Simulation summary

Within GGA-PBE, TaNbTe8 [P422] is found to have an energy of formation of -0.26 eV/atom.
Sb2Ga3AlP6 [P1] was studied in r²SCAN, where its calculated smallest direct gap equals 0.794 eV.
InB2N2Sb [Cm] was studied in GGA-PBEsol, where its shortest distance from Sb to its first shell of neighbours equals 2.297 Å and its longest distance from Sb to its first shell of neighbours equals 2.297 Å.
Within PET-OMAD-S (machine-learned potential), Y3Pd4 [R-3] (at 1 GPa) is found to have a volume of 19.7 Å³/atom.
Co2SiO4 [Fd-3m] was studied in SevenNet-l3i5 (machine-learned potential), where its volume equals 9.9 Å³/atom. Experiment gives Co2SiO4 (Pnma) a volume of 10.54 Å³/atom (diffraction).
Within r²SCAN+D3(BJ), TiWS2Te2 [P3m1] is found to have an energy of formation of -0.76 eV/atom.
PbGe2C3 [P3m1] was studied in GGA-PBEsol, where its density equals 7.759 g/cm³, its mean distance to the nearest neighbour equals 2.006 Å, its lattice constant a equals 3.386 Å, its lattice constant c equals 8.374 Å and its mean distance from the Ge site to its 4 nearest neighbours equals 2.027 Å.
Within GGA-PBE, LiMnSeTe [Cm] is found to have a density of states within about 0.4 eV of the Fermi level of 0.235 states/eV per atom and a largest spin moment on one atom of 4.303 μB.
Within optB88-vdW, AuAsF4 [Cmmm] is found to have a hole mass (harmonic mean over directions) of 0.960 m_e.
Within PET-OMAD-S (machine-learned potential), PbSb2Te4 [I-4m2] is found to have a lowest optical phonon at the zone centre (negative if imaginary) of -88.16 cm⁻¹.
Ge2C [P-3m1] was studied in GGA-PBE, where its volume equals 15.8 Å³/atom.
Fe5Ni [P-3m1] was studied in MACE-MPA-0 (machine-learned potential), where its lowest optical phonon at the zone centre (negative if imaginary) equals 44.40 cm⁻¹.
A freestanding sheet of BiSbSTe2 (ε_biax = +1.5% in plane) was studied in GGA-PBEsol, where its calculated band gap equals 0.65 eV.
ScGe2NbO6 [Amm2] ((001) plane strained biaxially by -3%, remaining dimensions unchanged) was studied in HSE06, where its calculated smallest direct gap equals 4.012 eV.
Within GGA-PBE, InBN2 [R3m] is found to have a volume of 10.8 Å³/atom.
Within optB86b-vdW, AlBN2 [Pmm2] is found to have a hole mass (harmonic mean over directions) of 1.681 m_e.
SnGe2Si5 [P3m1] (external pressure of 2 GPa) was studied in GGA-PBEsol, where its density of states within about 0.2 eV of the Fermi level equals 0.129 states/eV per atom.
wurtzite CdS [P63mc] (+1.5% biaxial strain in the (0001) plane, other dimensions held) was studied in GGA-PBE, where its mean distance to the nearest neighbour equals 2.597 Å, its shortest distance from S to its first shell of neighbours equals 2.597 Å and its longest distance from S to its first shell of neighbours equals 2.597 Å.
CuAl2O2S2 [Imma] (ε_[010] = +0.5%, uniaxial) was studied in SevenNet-l3i5 (machine-learned potential), where its energy relative to the unstrained cell equals 0.084 meV/atom and its uniaxial stress, positive in tension equals 0.399 GPa.
Within PBE+D3(BJ), NbSSe [R3m] is found to have a density of 5.737 g/cm³, a mean distance to the nearest neighbour of 2.505 Å, a lattice constant a of 3.360 Å, a lattice constant c of 18.12 Å and a mean distance from the Nb site to its 6 nearest neighbours of 2.530 Å.
CuMnNiF6 [P42nm] was studied in PBE+U, where its energy of formation equals -2.36 eV/atom.
WMoSi4 [P2] was studied in PET-OMat-S (machine-learned potential), where its lowest optical phonon at the zone centre (negative if imaginary) equals 116.5 cm⁻¹.
Within EAM (force field), W2Mo3 [Fmmm] is found to have a lowest optical phonon at the zone centre (negative if imaginary) of 85.65 cm⁻¹.
Within PET-OMat-S (machine-learned potential), TaNbN2 [Pm] (ε_[100] = +1%, uniaxial) is found to have a volume of 11.7 Å³/atom.
Within GGA-PBE, NiCu4 [C2/m] ((001) biaxial strain, ε = -1.5%) is found to have a density of states within about 0.2 eV of the Fermi level of 0.467 states/eV per atom, an energy relative to the unstrained cell of 3.495 meV/atom and a mean in-plane stress, positive in tension of -3.175 GPa.
B2 CoAl [Pm-3m] was studied in GGA-PBE, where its density equals 6.117 g/cm³, its mean distance to the nearest neighbour equals 2.474 Å, its lattice constant a equals 2.857 Å and its mean distance from the Co site to its 8 nearest neighbours equals 2.474 Å. As measured, it has a density of 6.14 g/cm³ (B2, from lattice parameters) and a = 2.863 Å (B2).
Within PBE0, zinc-blende GaP [F-43m] is found to have a calculated band gap of 2.98 eV. As measured, it has a band gap of 2.3 eV (zinc-blende, indirect).
Within GGA-PBE, InGa3Al2N6 [P3m1] ((0001) biaxial strain, ε = -2.4%) is found to have a lattice constant a of 3.165 Å, a lattice constant c of 16.08 Å, a density of 5.500 g/cm³, a mean distance to the nearest neighbour of 1.938 Å, a shortest distance from N to its first shell of neighbours of 1.896 Å and a longest distance from N to its first shell of neighbours of 2.189 Å.
Within GGA-PBEsol, YAlSe3 [R-3c] is found to have a calculated band gap of 0.69 eV.
LuNbO4 [P2/c] was studied in SCAN, where its calculated band gap equals 3.80 eV.
normal spinel Zn2SnO4 [Fd-3m] was studied in GGA-PBE (remark: doubtful), where its hole mass (harmonic mean over directions) equals 1.641 m_e.
Within GGA-PBE, VMoAs2 [P3m1] is found to have an energy of formation of -0.34 eV/atom.